[PBE0] trigonal silver fulminate (AgNCO), at a pressure of 8 GPa: volume = 13.8 Å³ per atom; vs experimental value: AgNCO (R-3) at ambient pressure: volume = 16.27 Å³/atom (diffraction)
[HSE06] Ge in P43212, +3% biaxial strain in the (001) plane: volume = 21.7 Å³ per atom; vs experimental value: unstrained Ge (P43212): volume = 20.45 Å³/atom (diffraction)
[OFR2] RuAl5 intermetallic in P-3m1: volume = 15.3 Å³ per atom
[HSE06] RhCu2 intermetallic in P-62m (remark: doubtful): volume = 13.0 Å³ per atom
[HISS] potassium rhodium fluoride (KRhF6) in R-3: volume = 15.5 Å³ per atom
[HSE06] Ru2BaAsP in I4mm: volume = 20.4 Å³ per atom
[PBEsol] CuCd2GaSe4 in I-4: volume = 24.6 Å³ per atom
[PBEsol] tantalum nickel silicide (TaNiSi) in F-43m: volume = 14.7 Å³ per atom
[TM] MoPtAl2 intermetallic in P4/mmm: volume = 14.5 Å³ per atom
[rSCAN] HfTa4NbC6 in P3m1: volume = 11.3 Å³ per atom
[SCAN+rVV10] NbP2 in C2/m, +0.5% biaxial strain in the (001) plane: volume = 16.0 Å³ per atom
[PBEsol] LuCuAl intermetallic in P63/mmc: volume = 17.9 Å³ per atom
[PBEsol] KLuSe2 in P-3m1, -1% biaxial strain in the (10-10) plane: volume = 27.0 Å³ per atom
[HISS+SOC] cesium potassium bismuth fluoride (CsK2BiF6) in R3: volume = 22.0 Å³ per atom
[SevenNet-0 (machine-learned potential)] half-Heusler CoNbGe: volume = 16.0 Å³ per atom
[PBEsol] cubic Laves phase Co2Nb, biaxially strained by +1% in the (001) plane: volume = 12.4 Å³ per atom; vs experimental value: unstrained Co2Nb (Fd-3m): volume = 12.95 Å³/atom (diffraction)
[PBEsol] Ba2Ag5BiSe5S in Cm: volume = 24.6 Å³ per atom
[PET-OMat-S (machine-learned potential)] CdAu2Ag6Zn3 intermetallic in C2/m: volume = 17.4 Å³ per atom
[WC] sodium lithium bismuth iodide (NaLi2BiI6) in R3: volume = 35.1 Å³ per atom
[PET-MAD-S 1.6 (machine-learned potential)] Al2AgS3I in Cm: volume = 24.6 Å³ per atom
[PBEsol] Ti3Co4Zn intermetallic in R-3m: volume = 12.2 Å³ per atom
[HSE06] scandium indium selenide (ScInSe2) in P63/mmc, biaxially strained by -1% in the (0001) plane: volume = 25.1 Å³ per atom
[r2SCAN+D4] CsK4Cl5 in Immm: volume = 33.3 Å³ per atom
[PBEsol] Cu2In intermetallic in P4/nmm: volume = 15.2 Å³ per atom
[r2SCAN+rVV10] Ge2S3Se in Pm, biaxially strained by -2% in the (100) plane: volume = 20.1 Å³ per atom
[PET-OMat-S+D3(BJ) (machine-learned potential)] sodium silver antimonide (Na3Ag3Sb2) in R-3m: volume = 24.4 Å³ per atom
[r2SCAN] Y2AsN in P4/mmm: volume = 20.0 Å³ per atom
[r2SCAN] SrCa3Bi6 intermetallic in C2: volume = 33.2 Å³ per atom
[WC] LaAu2Ag2 intermetallic in I4/mmm: volume = 21.6 Å³ per atom
[MACE-MPA-0 (machine-learned potential)] NiSi2P3 in Imm2, [100] axis strained uniaxially by +1%: volume = 17.2 Å³ per atom
[r2SCAN+D3(BJ)] Ba2MgS2Br2 in I4/mmm: volume = 28.8 Å³ per atom
[MACE-MPA-0+D3(BJ) (machine-learned potential)] ScLi2BS4 in I-4: volume = 18.3 Å³ per atom